Simulation summary

1. tricopper antimonide (Cu<sub>3</sub>Sb) (I4/mmm), keeping the Ni<sub>3</sub>Sb lattice: r2SCAN+rVV10 density of states within about 0.2 eV of the Fermi level 0.337 states/eV per atom, mean Fermi velocity 8.543 10⁵ m/s
2. TaVGe (P4/nmm): PBEsol (remark: doubtful: the cell is unstable against strain in DFT) elastic constant C11 229.9 GPa, elastic constant C12 248.7 GPa, elastic constant C13 134.6 GPa, elastic constant C33 375.3 GPa, elastic constant C44 97.01 GPa
3. Mn<sub>3</sub>AsTe<sub>4</sub> (I-42m): PET-OMat-S (machine-learned potential) (remark: not the ground state) shear modulus (Hill average) 10.12 GPa, Young's modulus (Hill average) 27.59 GPa, elastic constant C11 46.12 GPa, elastic constant C12 27.90 GPa, elastic constant C13 27.80 GPa, elastic constant C33 45.10 GPa
4. LuAl (Pm-3m): LDA density of states within about 0.4 eV of the Fermi level 0.423 states/eV per atom
5. BaCaOS (P6<sub>3</sub>mc): PBEsol+D3(BJ) lowest optical phonon at the zone centre (negative if imaginary) 50.78 cm⁻¹
6. HfSnO<sub>4</sub> (C2/c), biaxially strained by +1.5% in the (100) plane: PBEsol volume 12 Å³/atom
7. rock-salt CaO (Fm-3m), +1.8% shear strain between [110] and [001]: r2SCAN static dielectric constant 14 [observed: unstrained CaO (Fm-3m): static permittivity 11.1 (infrared dielectric response)]
8. ordered ZnS<sub>0.25</sub>Se<sub>0.75</sub> (Pmmm): r2SCAN density of states within about 0.2 eV of the Fermi level 0.215 states/eV per atom